Crystal	Space group	Theory	Volume [Å^3/atom]	lab value
Ba3Ag(PF6)8	Fmm2	r2SCAN meta-GGA	15	-
CoCs₂Te₃O₁₂	R-3m, No. 166	r2SCAN+U	14	-
V₂O₅	P2₁/c, No. 14	r2SCAN+U	13	V2O5 (Pmmn): volume 12.91 Å³/atom (diffraction)
Ni₃Ca₂	R-3m, No. 166	r2SCAN meta-GGA	22	-
Re₄Zn₃Si₅O₆N₁₀	R3m, No. 160	DFT (PBEsol)	10	-
SrLaPt2	Amm2	r2SCAN meta-GGA	26	-
InZnAu₄Hf₂	P4/mmm, No. 123	r2SCAN meta-GGA	18	-
Ti7Co6Sn7	R3	r2SCAN meta-GGA	18	-
NaBiSe2	R-3m	r2SCAN+rVV10	26	-
Nb₂LiS₄	Pnnm, No. 58	r2SCAN+rVV10	18	-
FeAl3Si2	Pbcn	r2SCAN meta-GGA	14	-
NdAc3Fe2Ga2O12	R32	HSE06 hybrid DFT	12	-
Pt₄Ta	I4/m, No. 87	r2SCAN meta-GGA	16	-
Zr₂Mg₆C	R-3m, No. 166	r2SCAN meta-GGA	21	-
In4Nb3O6	P-6m2	r2SCAN+rVV10	14	-
Be₂₄Zn₇GeTe₃₂	Cm, No. 8	r2SCANh	24	-
Sc₅Te₄Se₄	R3m, No. 160	r2SCAN+rVV10	27	-
ScMg₂BiO₆	R3, No. 146	HSE06 hybrid DFT	12	-
Nb₃F₇	I4/mmm, No. 139	r2SCAN+rVV10	14	-
CuMg2AlSe4	I-42m	DFT (PBEsol)	24	-
TlCd₂HgHf₄N₂	C2/m, No. 12	DFT-LDA	17	-
Rb2CaSnO4	Pbcn	r2SCAN+rVV10	16	-
La5AsSe4	I4/mmm	r2SCAN+rVV10	28	-
Nd3BeAlSe3S4	P63mc	r2SCAN meta-GGA	23	-
Al₇GeW₁₂O₄₈	P1, No. 1	r2SCAN meta-GGA	15	-
RuHfTe₄	Pnma, No. 62	r2SCAN+rVV10	26	-
Na8Mg9Al6SiP16	Cm	r2SCAN meta-GGA	21	-
Hg₂Cu₂Nb	I4/mmm, No. 139	r2SCAN meta-GGA	17	-
orthorhombic RuB₂	-	r2SCAN meta-GGA	9	volume 8.97 Å³/atom (diffraction)
MgAlVO4	P4122	r2SCAN meta-GGA	10	-
Cd₂Sb₂Se₃S₂	R3m, No. 160	r2SCAN+rVV10	26	-
orthorhombic NiPrO₃	-	r2SCAN+U	11	volume 11.08 Å³/atom (diffraction)